Simulation summary

- Zr2PTe2 (R-3m, rhombohedral): r²SCAN+rVV10 α_sol (flat surface) 57 %, quasi-static Q_LSPR (−ε_1/ε_2) at 1064 nm 0.00, spectral reflectance at 1064 nm 47 %, visible light transmission (VLT) at 10 nm film thickness 30 %, ΔR between polarizations at 1064 nm 14 points, ratio of the two largest principal plasma energies (smaller/larger) 1
- Sn2SbTe2 (I4/m, tetragonal): DFT (r2SCAN) α_sol (flat surface) 26 %, quasi-static Q_LSPR (−ε_1/ε_2) at 350 nm 2.10, spectral reflectance at 350 nm 79 %, visible light transmission (VLT) at 10 nm film thickness 12 %, ΔR between polarizations at 350 nm 2 points, ratio of the two largest principal plasma energies (smaller/larger) 0.53
- MoSeS (P63mc, hexagonal), temperature: 300, bands: hse06, carriers: holes, doping: 19: r²SCAN's bands fitted to HSE06's (with spin-orbit coupling) HSE06 band gap of the underlying bands, including spin–orbit coupling 1.16 eV
- CsMoAsO6 (Ima2, orthorhombic): G0W0@r²SCAN, before the exciton calculated QP gap E_g (G₀W₀, no e–h interaction) 3.80 eV
- TlBiMo2O8 (I222, orthorhombic): DFT (r2SCAN) average electron effective mass 1.13 m₀
- InGeI5 (P4/n, tetragonal): r²SCAN+rVV10 formation energy -0.44 eV/atom
- ScTi3As2 (I4mm): DFT (r2SCAN) ⟨ε_2^inter⟩ (λ = 800–2500 nm) 28.9, volume-normalized absorption cross-section of a small spherical particle in water, averaged over λ = 700–1350 nm 5.4 μm² per μm³, volume-normalized absorption cross-section of a small spherical particle in water, averaged over λ = 400–700 nm 17.2 μm² per μm³
- YRu2B2 (Fddd, orthorhombic): DFT (r2SCAN) spectral width of the hyperbolic region 0.00 eV, chroma 5, CIELAB L* 77, redness (a*) -1, b* 5, minimum ħω_p over polarizations 1.70 eV
- delafossite CuGaO2 (R-3m, rhombohedral): evGW0 calculated E_gap 2.22 eV [lab value: band gap = 2.55 eV (powder, optical absorption)]
- hexagonal Ta2N (P-31m, trigonal): phonons alone in r²SCAN, at 300 K electronic mean free path ℓ at T = 300 K calculated with r²SCAN 6.1 nm
- KBH4 (P63mc): hybrid DFT (HSE06) calculated E_g^dir 7.44 eV
- ThZnSi (P63/mmc, hexagonal): DFT (r2SCAN) ρ_ph(300 K) along the best-conducting direction (r2SCAN) 17.36 uOhm cm, ratio of the largest to the smallest principal resistivity calculated with r2SCAN 1.39, phonon-limited resistivity at 77 K from the Ziman formula (r2SCAN) 3.17 uOhm cm, phonon-limited temperature coefficient of resistivity α (r2SCAN, 300 K) 0.36 % per K, Drude scattering time τ at 300 K 30.5 fs, Drude plasma frequency calculated with r2SCAN 2.90 eV
- ZnTlSb (P21/c, monoclinic), temperature: 300: Boltzmann equation in PET-MAD, on a structure that the potential relaxed and DFT didn't average phonon thermal conductivity at 300 K from Boltzmann transport with an ML potential 0.65 W m⁻¹ K⁻¹, lattice thermal conductivity (LTC) along the highest-LTC direction, MLFF-based BTE, 300 K 0.74 W m⁻¹ K⁻¹, phonon thermal conductivity κ_ph in the direction where it is lowest, from the Boltzmann equation with an ML potential at 300 K 0.60 W m⁻¹ K⁻¹, MLIP-based Boltzmann-transport lattice thermal conductivity anisotropy (highest/lowest direction) at 300 K 1.24, average lattice thermal conductivity without isotope scattering at 300 K from the Boltzmann transport equation with a machine-learned interatomic potential 0.65 W m⁻¹ K⁻¹, mean ratio of phonon linewidth to phonon frequency at 300 K from the Boltzmann equation with MLIP force constants 6.9 %
- SrLaFe2N3 (C2): DFT (r2SCAN) maximum eigenvalue of the hole effective-mass tensor 9.78 m₀, separation ΔE between the top valence band and the next lower band at the hole band edge 0.78 eV, minimum energy separation to the next conduction band for states near the CBM 0.02 eV, smallest energy separation to the next band among states near the valence band maximum 0.50 eV, abs(E_c↑ − E_c↓) 0.00 eV, absolute VBM offset between spin channels 0.00 eV
- layered LiNbO2: rev-vdW-DF2 formation energy -2.56 eV/atom
- B2TeO6 (P21/c, monoclinic): DFT (r2SCAN) (remark: without LO-TO splitting) maximum zone-center phonon frequency (no LO-TO splitting) 1425 1/cm
- Zn2SbBF4 (P212121): r²SCAN+rVV10 density ρ 4.02 g/cm³, cohesive energy 4.02 eV/atom
- LiSeH (Cc): r²SCAN+rVV10 formation energy -0.73 eV/atom
- Ag2Nb4O11 (R3c, rhombohedral): at 0 K, r²SCAN largest component of the clamped Pockels tensor 49.91 pm/V, max. n³r^S 763.9 pm/V, best-direction ratio of clamped n³r to the dielectric constant along the field 12.00 pm/V
- Ba(SCN)2 (Pnnm, orthorhombic): DFT (PBEsol) cell volume per atom 22.6 Å³/atom [lab value: Ba(SCN)2 (C2/c): volume = 21.29 Å³/atom (diffraction)]
- Ho2MgNi2 (P4/mbm, tetragonal), element: Mg: r²SCAN, with a core hole average Mg 2p3/2 core-electron binding energy (CEBE) in the core-hole approach 48.61 eV, maximum Mg 2p3/2 BE difference between sites 0.00 eV
- VCoB3 (Cmcm, orthorhombic): DFT (r2SCAN) cell volume per atom 7.7 Å³/atom [lab value: volume = 7.95 Å³/atom (diffraction)]
- PdTe5 (P-3m1, trigonal): DFT (PBEsol) formation energy -0.15 eV/atom
- HfMoSi (Pnma): DFT (r2SCAN) density ρ 10.18 g/cm³, signed distance to the hull of all other phases (positive above) -63 meV per atom, cohesive energy 6.29 eV/atom, D(E_F) 0.38 per eV per atom
- In2HfS5 (P-3m1): r²SCAN+rVV10 maximum eigenvalue of the hole effective-mass tensor 33.24 m₀, separation ΔE between the top valence band and the next lower band at the hole band edge 0.43 eV, minimum energy separation to the next conduction band for states near the CBM 0.60 eV, smallest energy separation to the next band among states near the valence band maximum 0.24 eV, electron effective mass averaged in the layer plane 0.29 m₀
- LuRhH3 (Pm-3m, cubic): DFT (PBE) cell volume per atom 9.5 Å³/atom
- AuGa4 (Im-3m, cubic): r²SCAN, from the optical spectrum plasma frequency of the conduction electrons 8.47 eV
- NaSc(CN2)2 (P2/m, monoclinic): r²SCAN+rVV10 calculated E_g^dir 2.24 eV
- RbZnSb3O6 (P3): DFT (r2SCAN) cell volume per atom 20.8 Å³/atom
- K3AuSn4 (Pmmn), temperature: 300: Boltzmann equation in PET-MAD, on a structure that the potential relaxed and DFT didn't average phonon thermal conductivity at 300 K from Boltzmann transport with an ML potential 0.70 W m⁻¹ K⁻¹, lattice thermal conductivity (LTC) along the highest-LTC direction, MLFF-based BTE, 300 K 1.09 W m⁻¹ K⁻¹, phonon thermal conductivity κ_ph in the direction where it is lowest, from the Boltzmann equation with an ML potential at 300 K 0.49 W m⁻¹ K⁻¹, MLIP-based Boltzmann-transport lattice thermal conductivity anisotropy (highest/lowest direction) at 300 K 2.24, average lattice thermal conductivity without isotope scattering at 300 K from the Boltzmann transport equation with a machine-learned interatomic potential 0.70 W m⁻¹ K⁻¹, mean ratio of phonon linewidth to phonon frequency at 300 K from the Boltzmann equation with MLIP force constants 4.3 %
- RbTaOCl4 (P4, tetragonal): r²SCAN+rVV10 density ρ 3.83 g/cm³, signed distance to the hull of all other phases (positive above) 35 meV per atom, cohesive energy 4.63 eV/atom
- Nd2Sb3Te (P4mm, tetragonal): r²SCAN+rVV10 cell volume per atom 29.4 Å³/atom